formula, symmetry, case, expt., theory, remark, result
cubic diamond (carbon), -, -1.2% (110) biaxial strain, unstrained C (Fd-3m): smallest direct gap = 7.3 eV (ultraviolet reflectance with Kramers-Kronig analysis), CAM-B3LYP, -, theoretical lowest direct band-gap energy E_dir 10.03 eV; strain energy 7.009 meV/atom; ⟨σ_∥⟩ (tension positive) -16.57 GPa
cubic barium difluoride, -, -0.8% (110) biaxial strain, unstrained BaF2 (Fm-3m): smallest direct gap = 11.0 eV (far-UV reflectance), evGW@r2SCAN, -, theoretical lowest direct band-gap energy E_dir 11.12 eV
Mg₃Cd₂ZnO₆, "Amm2, no. 38", -, -, B3LYP, -, theoretical lowest direct band-gap energy E_dir 3.130 eV
YScIn₂N₄, "P4mm, no. 99", -, -, TASK, -, theoretical lowest direct band-gap energy E_dir 1.542 eV
YTlSe2, P63/mmc, -2% biaxial strain in the (0001) plane, -, DD-PBE0, -, theoretical lowest direct band-gap energy E_dir 3.071 eV
TiGeS₂Se₂, "P-3m1, no. 164", -, -, TASK, doubtful: the gap is so narrow that the bands may be crossed or inverted, theoretical lowest direct band-gap energy E_dir 0.420 eV
Cs₂RuZnC₆N₆, "Fm-3m, no. 225", -, -, DFT (LDA), -, theoretical lowest direct band-gap energy E_dir 4.774 eV
Al₂PAsO₈, "Cmmm, no. 65", fixed Al₂PSbO₈ cell, -, M06-SX, -, theoretical lowest direct band-gap energy E_dir 3.535 eV
MgAg₂TiSe₄, "I-4, no. 82", sheared by +0.75% between the [110] and [001] axes, -, DFT (LDA), -, theoretical lowest direct band-gap energy E_dir 1.340 eV
BaAu2P4, Fddd, +2% biaxial strain in the (010) plane, -, DFT-PBEsol, -, theoretical lowest direct band-gap energy E_dir 0.578 eV
RbGeSbBr₆, "P312, no. 149", uniaxial strain ε = +1% along [0001], -, r2SCAN+D3(BJ)-ATM, -, theoretical lowest direct band-gap energy E_dir 3.006 eV
Mg2Zn2S3Te, Amm2, at 4 GPa, -, DFT-HSE06, -, theoretical lowest direct band-gap energy E_dir 2.076 eV
AuCuIn2Te4, I-42m, -, -, B3LYP, -, theoretical lowest direct band-gap energy E_dir 0.488 eV
ordered Ga₀.₂Al₀.₈P, "I-4, no. 82", -1.6% (001) biaxial strain, -, DFT-HSE06, -, theoretical lowest direct band-gap energy E_dir 2.588 eV
Sn4AsI5, C2/m, -, -, DFT-HSE06, -, theoretical lowest direct band-gap energy E_dir 0.692 eV
InAl₄BSb₆, "P3m1, no. 156", -, -, HSEsol+SOC, "doubtful: the k-points may have missed a band edge, or a crossing of bands", theoretical lowest direct band-gap energy E_dir 0.490 eV
strontium hafnium oxide (SrHfO₃), "R-3c, no. 167", -, "SrHfO3 (Pnma): band gap = 6.1 eV (film, spectroscopic ellipsometry)", DD-RSH-CAM, -, theoretical lowest direct band-gap energy E_dir 7.207 eV
Pb6CdTe7, I4/mmm, -, -, DFT-r2SCAN, -, theoretical lowest direct band-gap energy E_dir 1.147 eV
Sn₂TiS₃Se₃, "P3m1, no. 156", at a pressure of 2 GPa, -, BEEF-vdW, -, theoretical lowest direct band-gap energy E_dir 0.332 eV
Mg4TaPN6, Cm, -, -, RS-DDH, -, theoretical lowest direct band-gap energy E_dir 4.447 eV
Ca₂MoO₅, "C2, no. 5", at a pressure of 9 GPa, -, DFT-HSE06, -, theoretical lowest direct band-gap energy E_dir 4.698 eV
ordered In₀.₆Ga₀.₄P₀.₈As₀.₂, "Imm2, no. 44", -0.5% (001) biaxial strain, -, DD-r2SCANH, -, theoretical lowest direct band-gap energy E_dir 1.458 eV
RbMgAgTe2, I-4m2, -1% uniaxial strain along [001], -, GW (G0W0@HSE06), -, theoretical lowest direct band-gap energy E_dir 2.844 eV
Au₂Cu₂TiS₄, "I-42m, no. 121", fixed Ag₂Cu₂TiS₄ cell, -, evGW0@r2SCAN, -, theoretical lowest direct band-gap energy E_dir 1.304 eV
Sr2OPo, P4/nmm, +1.5% shear strain between [001] and [110], -, r2SCAN+D3(BJ), -, theoretical lowest direct band-gap energy E_dir 2.253 eV
Ca₂SnI₆, "C2/m, no. 12", -, -, DFT-HSE06, -, theoretical lowest direct band-gap energy E_dir 3.227 eV
half-Heusler titanium cobalt antimonide, -, +1.6% (001) biaxial strain, -, DFT (LDA), -, theoretical lowest direct band-gap energy E_dir 1.766 eV
PdMgF₆, "R-3, no. 148", -, -, DFT-r2SCAN, -, theoretical lowest direct band-gap energy E_dir 2.453 eV
HfTeSe₂S₂, "P-1, no. 2", -, -, HSE06+D3(BJ), -, theoretical lowest direct band-gap energy E_dir 1.202 eV
B3 beryllium monosulfide, -, -2% (111) biaxial strain, -, r2SCAN+D3(BJ), -, theoretical lowest direct band-gap energy E_dir 5.770 eV
CdAs₂PbO₆, "R3, no. 146", fixed CdSb₂PbO₆ cell, -, DFT-HSE06, -, theoretical lowest direct band-gap energy E_dir 2.233 eV
ordered Mg₀.₂₅Cd₀.₂₅Zn₀.₅S, "R3m, no. 160", -, -, N12, -, theoretical lowest direct band-gap energy E_dir 1.945 eV